Calculated properties

## PtAu5Ag4 (P4/mmm, No. 123)
PET-OMat-S (machine-learned potential) results
elastic stiffness c44: 35.81 GPa
Poisson's ratio νH in the Hill approximation: 0.404
polycrystalline longitudinal elastic wave velocity vl: 3.174 km/s
shear sound speed (polycrystalline): 1.274 km/s
Debye temperature derived from elastic moduli: 165.3 K

## ZrNi8 (I4/mmm)
EAM (force field) results
elastic stiffness c44: 103.4 GPa
ω_max(Γ) of the simulation cell: 294.8 1/cm
Poisson's ratio νH in the Hill approximation: 0.315
polycrystalline longitudinal elastic wave velocity vl: 5.432 km/s
shear sound speed (polycrystalline): 2.825 km/s
Debye temperature derived from elastic moduli: 415.7 K

## chalcopyrite BeSiAs2
DFT-PBEsol results
elastic stiffness c44: 70.92 GPa
Poisson's ratio νH in the Hill approximation: 0.215
polycrystalline longitudinal elastic wave velocity vl: 6.228 km/s
shear sound speed (polycrystalline): 3.754 km/s
Debye temperature derived from elastic moduli: 464.1 K

## ScAuAg (P4/mmm)
SevenNet-0 (machine-learned potential) results
elastic stiffness c44: 30.28 GPa
Poisson's ratio νH in the Hill approximation: 0.386

## TiW2Mn (F-43m)
DFT (r2SCAN) results
elastic stiffness c44: 82.76 GPa
Poisson's ratio νH in the Hill approximation: 0.324
polycrystalline longitudinal elastic wave velocity vl: 5.352 km/s
shear sound speed (polycrystalline): 2.730 km/s
Debye temperature derived from elastic moduli: 373.4 K

## CaMgAu2 (R-3m, No. 166)
PET-OMAD-S (machine-learned potential) results
elastic stiffness c44: 24.71 GPa
Poisson's ratio νH in the Hill approximation: 0.280
polycrystalline longitudinal elastic wave velocity vl: 2.900 km/s
shear sound speed (polycrystalline): 1.604 km/s
Debye temperature derived from elastic moduli: 192.2 K

## Au3Cu2Zn3 (P-62m, No. 189)
PET-OMat-S (machine-learned potential) results
elastic stiffness c44: 38.85 GPa
Poisson's ratio νH in the Hill approximation: 0.360
polycrystalline longitudinal elastic wave velocity vl: 3.612 km/s
shear sound speed (polycrystalline): 1.690 km/s
Debye temperature derived from elastic moduli: 225.4 K

## Cs3InF4 (R3m, No. 160)
DFT (r2SCAN) results
elastic stiffness c44: 9.79 GPa
Poisson's ratio νH in the Hill approximation: 0.316
polycrystalline longitudinal elastic wave velocity vl: 2.692 km/s
shear sound speed (polycrystalline): 1.397 km/s
Debye temperature derived from elastic moduli: 156.1 K

## Zr2TiGe2 (P4/mbm)
PET-MAD-S 1.6 (machine-learned potential) results
elastic stiffness c44: 81.82 GPa
Poisson's ratio νH in the Hill approximation: 0.227
polycrystalline longitudinal elastic wave velocity vl: 5.545 km/s
shear sound speed (polycrystalline): 3.295 km/s
Debye temperature derived from elastic moduli: 410.7 K

## NaBaNb2O6 (P4/mmm)
MACE-MPA-0 (machine-learned potential) results
elastic stiffness c44: 66.40 GPa
Poisson's ratio νH in the Hill approximation: 0.279

## Hf2ZrNbN4 (P-6m2, No. 187)
PET-MAD-S 1.6 (machine-learned potential) results
elastic stiffness c44: 156.9 GPa
Poisson's ratio νH in the Hill approximation: 0.193
polycrystalline longitudinal elastic wave velocity vl: 6.565 km/s
shear sound speed (polycrystalline): 4.048 km/s
Debye temperature derived from elastic moduli: 590.6 K

## VNi8 (I4/mmm, No. 139)
MACE-MPA-0 (machine-learned potential) results
elastic stiffness c44: 131.2 GPa
Poisson's ratio νH in the Hill approximation: 0.307
polycrystalline longitudinal elastic wave velocity vl: 6.237 km/s
shear sound speed (polycrystalline): 3.292 km/s
Debye temperature derived from elastic moduli: 491.8 K

## Pt3Te2 (R32, No. 155)
PET-MAD-S 1.6 (machine-learned potential) results
elastic stiffness c44: 19.36 GPa
Poisson's ratio νH in the Hill approximation: 0.376
polycrystalline longitudinal elastic wave velocity vl: 3.471 km/s
shear sound speed (polycrystalline): 1.545 km/s
Debye temperature derived from elastic moduli: 187.4 K

## Mg5Ta4 (I4/mmm, No. 139)
PET-OMAD-S (machine-learned potential) results
elastic stiffness c44: 62.96 GPa
ω_max(Γ) of the simulation cell: 268.9 1/cm
Poisson's ratio νH in the Hill approximation: 0.267
polycrystalline longitudinal elastic wave velocity vl: 3.933 km/s
shear sound speed (polycrystalline): 2.216 km/s
Debye temperature derived from elastic moduli: 272.7 K

## Ru2IrCo4 (R3m)
MACE-MPA-0 (machine-learned potential) results
elastic stiffness c44: 114.7 GPa
Poisson's ratio νH in the Hill approximation: 0.268
polycrystalline longitudinal elastic wave velocity vl: 5.981 km/s
shear sound speed (polycrystalline): 3.369 km/s
Debye temperature derived from elastic moduli: 479.5 K

## Cs4KAu5 (P4/mmm, No. 123)
PET-MAD-S 1.6+D3(BJ) (machine-learned potential) results
elastic stiffness c44: 11.35 GPa
Poisson's ratio νH in the Hill approximation: 0.246
polycrystalline longitudinal elastic wave velocity vl: 1.854 km/s
shear sound speed (polycrystalline): 1.076 km/s
Debye temperature derived from elastic moduli: 108.7 K

## Mg3Y3Au2Ga (P-62m, No. 189)
MACE-MPA-0 (machine-learned potential) results
elastic stiffness c44: 43.88 GPa
Poisson's ratio νH in the Hill approximation: 0.323
polycrystalline longitudinal elastic wave velocity vl: 3.956 km/s
shear sound speed (polycrystalline): 2.023 km/s
Debye temperature derived from elastic moduli: 236.8 K

## FeCu2Al4 (R-3m, No. 166)
SevenNet-0 (machine-learned potential) results
elastic stiffness c44: 31.36 GPa
Poisson's ratio νH in the Hill approximation: 0.369
polycrystalline longitudinal elastic wave velocity vl: 5.932 km/s
shear sound speed (polycrystalline): 2.701 km/s
Debye temperature derived from elastic moduli: 377.5 K

## AgIn2PSe2 (I-4m2, No. 119)
MACE-MPA-0 (machine-learned potential) results
elastic stiffness c44: 18.19 GPa
Poisson's ratio νH in the Hill approximation: 0.360
polycrystalline longitudinal elastic wave velocity vl: 3.559 km/s
shear sound speed (polycrystalline): 1.665 km/s
Debye temperature derived from elastic moduli: 183.3 K

## UN (Fm-3m, No. 225)
DFT-PBEsol results
elastic stiffness c44: 39.09 GPa
largest single-site spin moment (m_max): 0.880 μ_B
Poisson's ratio νH in the Hill approximation: 0.366
polycrystalline longitudinal elastic wave velocity vl: 4.697 km/s
shear sound speed (polycrystalline): 2.160 km/s
Debye temperature derived from elastic moduli: 301.2 K
experiment: ordered moment = 0.75 μB (for U), Poisson's ratio = 0.26, longitudinal speed of sound = 4.8 km/s (corrected to zero porosity, by ultrasonic pulse-echo, on a polycrystal), transverse speed of sound = 2.75 km/s (polycrystal, ultrasonic pulse-echo), Debye temperature = 366 K (rock-salt)

## Ga6Al2N7P (P3m1, No. 156)
MACE-MPA-0 (machine-learned potential) results
elastic stiffness c44: 68.42 GPa
Poisson's ratio νH in the Hill approximation: 0.258
empirically predicted hardness HV: 12.24 GPa

## InGa4NAs4 (R3m, No. 160)
DFT-PBEsol results
elastic stiffness c44: 35.37 GPa
Poisson's ratio νH in the Hill approximation: 0.270
empirically predicted hardness HV: 6.243 GPa
polycrystalline longitudinal elastic wave velocity vl: 4.856 km/s
shear sound speed (polycrystalline): 2.725 km/s
Debye temperature derived from elastic moduli: 326.8 K

## BaMg2AuAg (I4mm, No. 107)
PET-OMAD-S (machine-learned potential) results
elastic stiffness c44: 19.24 GPa
Poisson's ratio νH in the Hill approximation: 0.336
polycrystalline longitudinal elastic wave velocity vl: 3.118 km/s
shear sound speed (polycrystalline): 1.550 km/s
Debye temperature derived from elastic moduli: 177.1 K

## V4AlSe8 (F-43m, No. 216)
DFT-PBEsol results
elastic stiffness c44: 49.78 GPa
largest single-site spin moment (m_max): 1.194 μ_B
Poisson's ratio νH in the Hill approximation: 0.259
polycrystalline longitudinal elastic wave velocity vl: 4.811 km/s
shear sound speed (polycrystalline): 2.743 km/s
Debye temperature derived from elastic moduli: 337.0 K

## ScPtAg (P4/nmm, No. 129)
PET-MAD-S 1.6 (machine-learned potential) results
elastic stiffness c44: 38.05 GPa
Poisson's ratio νH in the Hill approximation: 0.351

## Pd6Sn2Si (P-62m)
PET-MAD-S 1.6 (machine-learned potential) results
elastic stiffness c44: 52.68 GPa
Poisson's ratio νH in the Hill approximation: 0.373
polycrystalline longitudinal elastic wave velocity vl: 4.251 km/s
shear sound speed (polycrystalline): 1.916 km/s
Debye temperature derived from elastic moduli: 254.5 K

## AgCuZn2 (I-4m2, No. 119)
PET-MAD-S 1.6 (machine-learned potential) results
elastic stiffness c44: 46.65 GPa
Poisson's ratio νH in the Hill approximation: 0.389

## Pt4In (I4/m, No. 87)
PET-OMAD-S (machine-learned potential) results
elastic stiffness c44: 57.98 GPa
Poisson's ratio νH in the Hill approximation: 0.396
polycrystalline longitudinal elastic wave velocity vl: 3.828 km/s
shear sound speed (polycrystalline): 1.591 km/s
Debye temperature derived from elastic moduli: 213.5 K

## Co5Cu2Al7 (P4/mmm, No. 123)
SevenNet-l3i5 (machine-learned potential) results
elastic stiffness c44: 86.21 GPa
Poisson's ratio νH in the Hill approximation: 0.338

## Mg2CdHgSe4 (I-42m, No. 121)
MACE-MPA-0 (machine-learned potential) results
elastic stiffness c44: 22.39 GPa
Poisson's ratio νH in the Hill approximation: 0.336

## Hg2Zn3Te5 (I-4m2, No. 119)
Stillinger-Weber (force field) results
elastic stiffness c44: 19.32 GPa
Poisson's ratio νH in the Hill approximation: 0.338
polycrystalline longitudinal elastic wave velocity vl: 3.252 km/s
shear sound speed (polycrystalline): 1.610 km/s
Debye temperature derived from elastic moduli: 172.4 K

## SrRuOsO6 (P312, No. 149)
DFT-PBEsol results
remark: doubtful
elastic stiffness c44: 38.37 GPa
largest single-site spin moment (m_max): 0.753 μ_B
Poisson's ratio νH in the Hill approximation: 0.329
polycrystalline longitudinal elastic wave velocity vl: 4.857 km/s
shear sound speed (polycrystalline): 2.453 km/s
Debye temperature derived from elastic moduli: 342.7 K